| Compound | Symmetry | Theory | Volume [Å³ per atom] | expt. |
|---|---|---|---|---|
| chalcopyrite ZnSiAs2 | No. 122 | HSE | 21.7 | - |
| K2Th2S5 | No. 64 | r2SCAN+rVV10 | 26.1 | - |
| SrCa2(PO4)2 | R-3m | HSE | 11.9 | - |
| zinc-blende AlAs | F-43m | r²SCAN | 22.9 | volume = 22.67 Å³/atom (diffraction) |
| SrZn4O5 | No. 156 | r²SCAN | 13.4 | - |
| pyrochlore Y2Hf2O7 | - | r2SCAN+rVV10 | 12.9 | - |
| Sr2VCl6 | No. 14 | r²SCAN | 25.3 | - |
| Mg2SnSiN4 | No. 121 | r²SCAN | 12.1 | - |
| Ti5Si3N | P63/mcm | r²SCAN | 13.6 | - |
| Mg2Ga2TeS4 | No. 164 | r2SCAN+rVV10 | 21.9 | - |
| Zn5Se4S | No. 82 | r2SCAN+rVV10 | 21.8 | - |
| Sr4SnO6 | No. 167 | r²SCAN | 15.5 | - |
| Li6In3Sn | P21/m | r²SCAN | 19.2 | - |
| Ba2PdZn | R3m | rev-vdW-DF2 | 36.6 | - |
| PdAuTe4 | No. 164 | r²SCAN | 25.4 | - |
| Pt3Cd2In2 | No. 166 | r²SCAN | 19.0 | - |